When RuO4 (C2/c) is calculated with r²SCAN+D3(BJ) (remark: without LO-TO splitting), the highest Γ-point phonon frequency is 992 cm⁻¹.
We ran r²SCAN50 on hexagonal GaP and found that its calculated band gap Eg is 4.38 eV. Experimentally, GaP (P63mc) has a band gap of 2.19 eV (nanostructure, film, 10 K, photoluminescence excitation).
When PtSi (P4/nmm) is calculated with DFT (LDA), the V/N is 14.1 Å³/atom. As measured, PtSi (Pnma) has a volume of 14.95 Å³/atom (diffraction).
When Rb4GaBr5 (I4) (on the lattice of K4GaBr5) is calculated with r²SCAN0, the calculated minimum vertical band gap is 5.197 eV.
When MgBeGe2As4 (I-4) (on the lattice of MgBeGe2P4) is calculated with hybrid DFT (HSE06), the calculated band gap Eg is 1.49 eV.
We ran WC on BaMg3C4N8 (R-3m) (remark: doubtful: it includes the strain energy of another functional's geometry) and found that its E_form is -0.60 eV atom⁻¹.
We ran vdW-DF2 on LaAl3 (Pm-3m) and found that its calculated band gap Eg is 0.00 eV.
We ran DFT (LDA) on In5GaAs3Bi3 (P3m1) and found that its average DOS within approximately ±0.4 eV of the Fermi level is 0.141 states/eV per atom.